DFT results

crystal	space group	case	theory	calculated band gap [eV]	observed
Hf4O2AsTe	No. 187	-	optB88-vdW	0.0	-
BiSbSTe2	No. 8	uniaxial strain ∥ [010]: -2%	RS-DDH	0.7	-
TiP-type zirconium monoarsenide	-	initial space group P63/mmc	WC	0.0	band gap = 0 eV (metallic, no gap)
AgBS2	Cc	at 4 GPa	evGW0@r2SCAN	1.8	-